First-principles data

## tantalum(IV) sulfide, 2D sheet, +2% equibiaxial in-plane strain
PBEsol results
lowest zone-center optical phonon frequency (negative if imaginary): 208.9 1/cm

## rhombohedral antimony
PBE results
a-axis length: 4.377 angstrom
c lattice constant: 11.53 angstrom
density: 6.345 g/cc
mean nearest-neighbour distance: 2.950 angstrom
shortest Sb–X distance (X in the first shell): 2.950 angstrom
longest Sb–X distance (X = first-shell neighbor): 2.950 angstrom
experiment: a = 4.307, c = 11.273 Å (trigonal), density 6.691 g/cm³ (trigonal, single crystal, 298 K)

## Al$_{2}$Cu (P4/mmm)
r2SCAN+rVV10 results
remark: doubtful
Fermi-surface average of v$_{F}$: 10.93 10⁵ m/s

## CdSiMoO$_{6}$ (P312)
PBE0@PBE results
calculated band gap: 4.31 eV

## chalcopyrite ZGP
HSEsol results
calculated min. direct gap: 2.026 eV
experiment: smallest direct gap 2.34 eV (300 K, reflectance spectra)

## SnSi$_{2}$O$_{6}$ (C2), -2.4% (001) biaxial strain
PBEsol results
volume per atom: 13.5 Å³/atom

## TlBiMo$_{2}$O$_{6}$ (Pmm2)
PBEsol results
volume per atom: 12.9 Å³/atom

## L10 NiFe (P4/mmm)
PET-OMat-S (machine-learned potential) results
volume per atom: 11.2 Å³/atom
experiment: volume 11.49 Å³/atom (diffraction)

## BiTeCl, sheet, +1.6% uniaxial strain along a shortest lattice vector
SCAN results
remark: doubtful
EA: 4.18 eV

## AuInSn$_{3}$ (Cc)
LDA results
remark: doubtful: it includes the strain energy of another functional's geometry
E$_{f}$: -0.08 eV atom⁻¹

## Au$_{3}$Sn (P$\bar{6}$m2)
PET-OMAD-S (machine-learned potential) results
remark: doubtful: it relaxed to a cell whose proportions differ from the given one's by over 8%
volume per atom: 18.9 Å³/atom

## SiSSe (P3m1)
LDA (VWN) results
harmonic average of the effective mass of holes over crystal directions: 0.519 mₑ

## KLaZr$_{2}$O$_{6}$ (I$\bar{4}$2m), -2.4% (001) biaxial strain
r2SCAN results
strain perpendicular to the (001) plane: 1.761 %

## Al$_{3}$SbAs$_{2}$ (I$\bar{4}$m2)
r2SCAN+rVV10 results
bulk modulus B: 71 GPa

## SnGeSe4 (P-1)
LDA results
remark: doubtful: it includes the strain energy of another functional's geometry
relative energy E$_{rel}$ (reference: C2/m ordering): -0.214 meV/atom

## SbZn$_{3}$ (Pm$\bar{3}$m), cell parameters taken from TiZn$_{3}$
r2SCAN+rVV10 results
remark: doubtful
Fermi-surface average of v$_{F}$: 13.36 10⁵ m/s